Computed values

PBEsol run on ZrHfO4 (space group I41md), substitutional Bi on the Hf site (BiHf), substituted fraction x = 1/4 finished: theoretical widest gap near the Fermi level = 3.057 eV, theoretical gap between filled and empty levels = 0.116 eV
HSE06 run on SnSi5C6 (space group Pmm2), neutral O interstitial (O_i), periodic cell with 48 atoms finished: theoretical widest gap near the Fermi level = 1.552 eV, theoretical gap between filled and empty levels = 1.552 eV
HISS run on GdAlO3 (space group Imma) finished: theoretical widest gap near the Fermi level = 6.431 eV, theoretical gap between filled and empty levels = 6.431 eV, largest spin moment on one atom = 6.929 μB [observed: GdAlO3 (Pnma): optical gap = 7.08 eV (host exciton energy), ordered moment = 6.1 μB (for Gd, below 0.83 of the Néel temperature, neutron diffraction)]
HSE06 run on Ba4SbTe2Cl (space group I4/mmm), F substituting for Cl, 1 in 5 finished: theoretical widest gap near the Fermi level = 1.354 eV, theoretical gap between filled and empty levels = 1.354 eV
TASK run on Bi3Sb3Se2Te7 (space group P1), neutral Se interstitial (Se_i), periodic cell with 30 atoms finished: theoretical widest gap near the Fermi level = 0.935 eV, theoretical gap between filled and empty levels = 0.935 eV
HSEsol run on SnSrO3 (space group Imma) finished: theoretical widest gap near the Fermi level = 3.384 eV, theoretical gap between filled and empty levels = 3.384 eV [observed: SnSrO3 (Pnma): band gap = 4.16 eV]
TM run on Ga4InN5 (space group Imm2), neutral H interstitial (H_i), periodic cell with 30 atoms finished: theoretical widest gap near the Fermi level = 0.871 eV, theoretical gap between filled and empty levels = 0.000 eV [observed: Ga4InN5 (alloy, P63mc): band gap = 2.66 eV (film, 45 nm, band-edge photoluminescence peak)]
PBEsol run on BaCF (space group C2/m), Si substituting for C, 1 in 8 finished: theoretical widest gap near the Fermi level = 2.449 eV, theoretical gap between filled and empty levels = 2.449 eV
HSE06 run on ZnCd7Se5Te3 (space group P3m1), neutral vacant Cd site (VCd) (site 5 of 7), periodic cell with 48 atoms (remark: doubtful) finished: theoretical widest gap near the Fermi level = 0.749 eV, net spin moment of the cell = 0.000 μB
GAM run on Ag2SbBS4 (space group Pmn21) finished: theoretical widest gap near the Fermi level = 1.402 eV, theoretical gap between filled and empty levels = 1.402 eV
HSE06 run on Pb2SeS (space group P4/nmm) finished: theoretical widest gap near the Fermi level = 0.790 eV, theoretical gap between filled and empty levels = 0.790 eV [observed: PbS0.5Se0.5 (alloy, Fm-3m): band gap = 0.33 eV (300 K)]
PBEsol run on Na2MnSnSe4 (space group P-4), neutral Na vacancy (site 1 of 2), 32-atom cell finished: theoretical widest gap near the Fermi level = 0.440 eV, theoretical gap between filled and empty levels = 0.000 eV
r²SCAN+rVV10 run on GaAgTe2 (space group I-42d), substitutional Mo on the Ag site (MoAg), substituted fraction x = 1/8 finished: theoretical widest gap near the Fermi level = 0.225 eV, theoretical gap between filled and empty levels = 0.000 eV [observed: undoped GaAgTe2 (chalcopyrite, I-42d): band gap = 1.32 eV (298 K, direct)]
r²SCAN+D3(BJ) run on N2H3I3 (space group P21/m), Ge substituting for N (4-fold site), 1 in 8 finished: theoretical widest gap near the Fermi level = 0.547 eV, theoretical gap between filled and empty levels = 0.054 eV
r²SCAN50 run on MgZnSnO4 (space group Cm), neutral Sn vacancy (4-fold site), 28-atom cell (remark: doubtful) finished: theoretical widest gap near the Fermi level = 1.054 eV, theoretical gap between filled and empty levels = 0.000 eV
HSE06 run on Y2Se3 (space group C2/m) finished: theoretical widest gap near the Fermi level = 2.031 eV, theoretical gap between filled and empty levels = 2.031 eV